When Se2 Te1 Zn3 in P3m1 is calculated with DFT-HSE06, the theoretical band gap is 1.47 eV.

When Pd5Pt3Si4 in I-42m is calculated with TM, the cell volume per atom is 15.2 Å³/atom.

When As2 Au1 Ba2 Li1 in P-6m2 is calculated with DFT-r2SCAN, the lowest zone-centre optic mode frequency (negative when imaginary) is 63.36 1/cm.

We ran DFT (LDA) on Br1 H1 Te1 Zr1 in R3m (on the lattice of ZrTeHI) and found that its theoretical band gap is 1.43 eV.

When unstrained HgTe (F-43m) is measured, the volume is 34.01 Å³/atom (diffraction). When HgTe in F-43m (-1.5% uniaxial strain along [110]) is calculated with PET-MAD-S 1.6 (machine-learned potential), the cell volume per atom is 35.4 Å³/atom.

As measured, Mg3N2 (Ia-3) at ambient pressure has a band gap of 2.8 eV. When Mg3N2 in R-3c (at 16 GPa) is calculated with DFT-HSE06, the theoretical smallest direct gap is 3.013 eV.

When ordered Hf$_{0.75}$Zr$_{0.25}$ in Cmmm is calculated with DFT-PBEsol, the theoretical band gap is 0.00 eV.

We ran DFT-PBEsol on Ta4CN3 in Cmm2 and found that its B$_0$ is 347 GPa.

We ran GW (G0W0 from HSE06) on Cd1 Cu2 Se1 Si1 Te3 in Cm (-3% uniaxial strain along [100], other dimensions held) and found that its theoretical smallest direct gap is 1.345 eV.

When Ir4 Ru1 in I4/m is calculated with AM05, the mean density of states in a window of roughly ±0.4 eV centred on E$_F$ is 0.897 states/eV per atom.

We ran DFT-r2SCAN on aluminum tantalate in F-43m and found that its lowest zone-centre optic mode frequency (negative when imaginary) is 48.86 1/cm, its ε$_∞$ (isotropic average) is 2.142, its long-wavelength refractive index n$_∞$ averaged over polarisation directions is 1.464 and its birefringence Δn (n$_e$ − n$_o$) is 0.000.

We ran PBE0 on Bi1 Ge2 Sb1 Se5 in R3m (remark: doubtful) and found that its theoretical smallest direct gap is 0.714 eV.

When InScO3 in R3c is calculated with G0W0+BSE, the index of refraction at 589 nm (excitons included) is 2.209.

We ran MACE-MPA-0 (machine-learned potential) on Ba2 Cu1 Pd1 in Amm2 and found that its cell volume per atom is 32.7 Å³/atom.

When Ga5 Lu1 Zn1 in P4/mmm is calculated with DFT-r2SCAN, the formation enthalpy is -0.22 eV/atom.

We ran MACE-MPA-0 (machine-learned potential) on Ir3 Nb1 Si4 in R3 and found that its elastic tensor component C$_{44}$ is 68.42 GPa, its Hill-averaged Poisson ratio is 0.342, its polycrystalline longitudinal sound velocity is 5.154 km/s, its v$_t$ (polycrystal) is 2.525 km/s and its Debye characteristic temperature from elastic data is 351.7 K.